Calculated properties

Formula	Space group	System	Theory	Remark	Result	experiment
rhombohedral MoVTi2C4	R3m, no. 160	-	BEEF-vdW	-	E_form -0.6 eV per atom	-
Pt3TeSSe4	P3m1	+1% biaxial strain in the (0001) plane	r²SCAN+rVV10	-	computed electronic band gap 0.0 eV	-
MnCo2Sn	Fm-3m	-3% biaxial strain in the (001) plane	PBEsol	-	atomic volume 13 Å^3/atom	unstrained MnCo2Sn (Fm-3m): volume = 13.57 Å³/atom (diffraction)
tetragonal Ag2RbH2F	I4/mmm, no. 139	-	TM	-	atomic volume 16 Å^3/atom	-
W5Ag	Cmmm	-	PET-OMat-S (machine-learned potential)	-	E_form 0.4 eV per atom	-
KNbTe2	P63/mmc	-	LDA	doubtful: it includes the strain energy of another functional's geometry	E_form -0.7 eV per atom	-
orthorhombic ZrGeO4 (zirconium orthogermanate)	Cmmm, no. 65	-2.25% uniaxial strain along [100]	HSE06	-	computed minimum direct band gap 3.188 eV	-
rhombohedral LaBaTe2	R-3m, no. 166	-	LDA	-	N(E) within ~0.2 eV of E_F 0.480 states/eV per atom; average Fermi velocity 5.532 10⁵ m/s	-